Calculated properties

According to DFT (PBEsol), Ti2V2Mn2FeCo in P4mm (-2% [001] uniaxial strain) has a density of states within about 0.2 eV of the Fermi level of 0.646 states/eV per atom, a spin polarisation near the Fermi level of 22.01 %, a largest spin moment on one atom of 0.472 μB, an energy relative to the unstrained cell of 5.255 meV/atom and a uniaxial stress, positive in tension of -6.985 GPa.

According to LDA (VWN), ordered CoSi0.5Ge0.5 in P4/mmm (+1% [110] uniaxial strain) has a density of states within about 0.2 eV of the Fermi level of 0.935 states/eV per atom, a mean Fermi velocity of 2.793 10⁵ m/s, a spin polarisation near the Fermi level of -45.08 % and a largest spin moment on one atom of 0.476 μB.

At the DFT-LDA level, dhcp Al in P63/mmc (P63/mmc before relaxation) shows a density of states within about 0.2 eV of the Fermi level of 0.396 states/eV per atom, a shear modulus (Hill average) of 30.11 GPa, a Young's modulus (Hill average) of 80.57 GPa and an energy relative to the fcc structure of 17.47 meV/atom. When Al (Fm-3m) is measured, the shear modulus is 26.1 GPa and the Young's modulus is 71 GPa (in tension).

According to AM05, alpha-ZrSi has a density of states within about 0.2 eV of the Fermi level of 0.255 states/eV per atom.

At the rSCAN level, HfB2 in P6/mmm (with the lattice vectors of AlB2) shows a density of states within about 0.2 eV of the Fermi level of 0.080 states/eV per atom.

At the WC level, MnCoPtNi in Pmmm (-1.5% (100) biaxial strain) shows a density of states within about 0.2 eV of the Fermi level of 1.088 states/eV per atom, a mean Fermi velocity of 2.605 10⁵ m/s, a spin polarisation near the Fermi level of 33.40 % and a largest spin moment on one atom of 2.792 μB.

At the DFT (PBE) level, MnFe2Ni2 in P4/mmm (-0.75% uniaxial strain along [001]) (remark: doubtful) shows a density of states within about 0.2 eV of the Fermi level of 1.028 states/eV per atom, a spin polarisation near the Fermi level of 11.68 %, a largest spin moment on one atom of 2.628 μB, an energy relative to the unstrained cell of 0.373 meV/atom and a uniaxial stress, positive in tension of -1.288 GPa.

At the r²SCAN+rVV10 level, MnRh2Lu in Fm-3m (with the lattice vectors of MnRh2Ti) shows a density of states within about 0.2 eV of the Fermi level of 0.414 states/eV per atom, a mean Fermi velocity of 3.473 10⁵ m/s, a spin polarisation near the Fermi level of 50.99 % and a largest spin moment on one atom of 3.821 μB.